Na2TaNbO6 (Pm) by PBE0@PBE → calculated smallest direct gap 4.893 eV
NbMoCo2 (Cmmm) by LDA → volume 12.7 Å³/atom
inverse perovskite Ba3PbO by LDA → bulk modulus 43 GPa
SrPbF4 (P4/nmm) by LAK → hole mass (harmonic mean over directions) 2.727 m_e
W by SCAN → volume 15.7 Å³/atom [measured: volume = 15.85 Å³/atom (298 K, diffraction)]
Ba2CaTi3O9 (P4/mmm) by SevenNet-0 (machine-learned potential) → lowest optical phonon at the zone centre (negative if imaginary) -188.5 cm⁻¹
CdLaPd (P-62m) by SevenNet-0 (machine-learned potential) → volume 24.4 Å³/atom
Pb3Zr2O7 (I4/mmm) by PW91 → calculated band gap 2.11 eV
IrNi2Cu2Al5 (Cm) by PBE → density of states within about 0.2 eV of the Fermi level 0.366 states/eV per atom
SnPbGe2 (P3m1) by PBE → density of states within about 0.2 eV of the Fermi level 0.119 states/eV per atom
CoCuAl2 (P4/mmm), under an applied pressure of 4 GPa by PBE → density of states within about 0.2 eV of the Fermi level 0.371 states/eV per atom, spin polarisation near the Fermi level 1.99 %, largest spin moment on one atom 0.494 μB
alpha-Si3N4 (P31c), -1% (0001) biaxial strain by PBE → energy relative to the unstrained cell 3.274 meV/atom, mean in-plane stress, positive in tension -4.786 GPa
CdMg2ZnO4 (Amm2), -2.4% (001) biaxial strain by PBEsol → volume 13.1 Å³/atom
In5GaAs6 (P3m1) by PBE → density 5.279 g/cm³, mean distance to the nearest neighbour 2.630 Å, lattice constant a 4.316 Å, lattice constant c 21.32 Å, mean distance from the As site to its 4 nearest neighbours 2.651 Å
GaAlP2 (P-4m2) by PBEsol (remark: without LO-TO splitting) → highest zone-center phonon 434 cm-1
In6CrSn2O9 (Fm-3m) by PBE+U → lattice constant a 10.71 Å